Computed values

Formula	Space group	Case	experiment	Method	Remark	Result
rutile GeO2	P42/mnm	at 3 GPa	GeO2 (P42/mnm) at ambient pressure: electronic permittivity = 4.4 (along c); GeO2 (crystalline, 6-coordinated Ge, P42/mnm) at ambient pressure: refractive index = 2.016 (at 589 nm, mean over crystal directions if anisotropic)	DFT-PBEsol	-	lowest optical phonon at the zone centre (negative if imaginary) 146.1 cm⁻¹; mean electronic relative permittivity 4.343; long-wavelength refractive index (mean over directions) 2.084
ReFe3N	Pm-3m	-	-	optB88-vdW	-	density of states within about 0.2 eV of the Fermi level 1.336 states/eV per atom; spin polarisation near the Fermi level 47.65 %; largest spin moment on one atom 1.450 μB
Ag₂PdSn	#6	uniaxial [100] strain of +1.6%, laterally clamped	-	DFT-PBEsol	-	calculated band gap 0.00 eV
Cs₂TaNbO₆	#225	-	-	WC	-	energy of formation -2.43 eV per atom
In₂CN	#123	-	-	DFT (LDA)	-	density of states within about 0.2 eV of the Fermi level 0.426 states/eV per atom; mean Fermi velocity 5.419 10⁵ m/s
ordered Mg₀.₅Zn₀.₅Te	#8	Cm ordering, 54% unlike pairs	-	PET-OMat-S (machine-learned potential)	-	volume 32.0 Å³ per atom
YInAl2O6	R32	-3% biaxial strain in the (0001) plane	-	PBE0	-	calculated band gap 4.73 eV
chalcopyrite MgSiSb₂	-	-	-	HSE06@PBE	-	calculated smallest direct gap 1.435 eV
Ag₃CuNi₂Sn₂	#115	-	-	SevenNet-0 (machine-learned potential)	-	elastic constant C44 16.49 GPa; Poisson's ratio (Hill average) 0.432; longitudinal speed of sound in a polycrystal 3.586 km/s; transverse speed of sound in a polycrystal 1.239 km/s; elastic Debye temperature 165.7 K
ZrMoN2	P-6m2	-	-	PET-MAD-S 1.6 (machine-learned potential)	-	lowest optical phonon at the zone centre (negative if imaginary) 148.6 cm⁻¹
ordered In₀.₂₅Ga₀.₇₅As	#38	-	-	PET-OMat-S (machine-learned potential)	-	volume 25.3 Å³ per atom
ordered Si₂.₅Ge₀.₅N₄	#6	uniaxial [010] strain of +2.4%, laterally clamped	-	HSE06@PBE	-	calculated smallest direct gap 5.477 eV
FeCo₂NiB₂	#42	-3% isotropic strain within the (100) plane	-	TPSS	-	net moment 0.72 μB per atom
Sr₃Ni₁₀O₁₇	#12	-	-	DFT (r2SCAN)	-	net moment 0.11 μB per atom
Pd₃Ni₃Si₂	#47	-	-	DFT-PBE	doubtful	density of states within about 0.2 eV of the Fermi level 0.392 states/eV per atom
Mn₃Fe₃Sn₂	#187	(0001) plane strained biaxially by +3%, remaining dimensions unchanged	-	DFT (r2SCAN)	-	calculated band gap 0.00 eV